Crystal & Symmetry & System & Method & Remark & Result & expt. \\
\hline
tetragonal BaTiO3 & P4mm & - & GW (G0W0@PBE) & - & calculated band gap 3.34 eV & band gap 3.2 eV (tetragonal) \\
Nb1 Ru2 Ta1 & P4/mmm, no. 123 & -2.4% (001) biaxial strain & PET-OMat-S (machine-learned potential) & without LO-TO splitting & highest zone-center phonon frequency 194 cm-1 & - \\
hcp Ag & - & - & PBE & - & volume 18.0 Å³/atom & volume 17.81 Å³/atom (diffraction) \\
hcp La & - & +1% (0001) biaxial strain & LDA & doubtful & energy relative to the unstrained cell 0.769 meV/atom & - \\
Al1 Ga1 P2 & P$\bar{4}$m2, no. 115 & - & PBE & - & lattice constant a 3.896 Å; lattice constant c 5.499 Å; density 3.156 g/cm³; mean distance to the nearest neighbour 2.382 Å; shortest distance from P to its first shell of neighbours 2.380 Å; longest distance from P to its first shell of neighbours 2.388 Å & - \\
As3 Ga2 In1 & Imm2, no. 44 & +1% (010) biaxial strain & PBEsol & - & energy relative to the unstrained cell 1.921 meV/atom; mean in-plane stress, positive in tension 1.228 GPa & - \\
S7 Se1 W4 & P3m1, no. 156 & +2.4% (0001) biaxial strain, out-of-plane dimension fixed & PET-OMat-S+D3(BJ) (machine-learned potential) & - & energy relative to the unstrained cell 16.95 meV/atom; mean in-plane stress, positive in tension 6.077 GPa & - \\
Cu2 Ni1 & Fm$\bar{3}$m, no. 225 & - & SevenNet-l3i5 (machine-learned potential) & - & formation energy 0.38 eV/atom & - \\
Cu1 F9 Fe1 Sr2 & P2$_1$, no. 4 & - & PBE+U & - & largest spin moment on one atom 4.400 μB & - \\
Al1 Ga2 In3 N6 & Cm, no. 8 & uniaxial [001] strain of +1% & PBE & - & mean electron effective mass 0.08 m_e & - \\
Al1 O6 Pb2 Ta1 & P4/mmm, no. 123 & - & LDA & - & volume 11.9 Å³/atom & - \\
Pb1 Te1 & Fm$\bar{3}$m, no. 225 & at 4 gigapascals & PBEsol & - & bulk modulus 62 GPa & Pb1 Te1 (cubic, Fm-3m) at ambient pressure: bulk modulus 41 GPa (293 K, polycrystal average from single-crystal data) \\